First-principles data

Compound, Space group, Theory, Mean atomic volume [A^3/atom], expt.
YMnGe, P4/nmm, MACE-MPA-0 (machine-learned potential), 19, YMnGe (Pnma): volume = 19.69 Å³/atom (diffraction)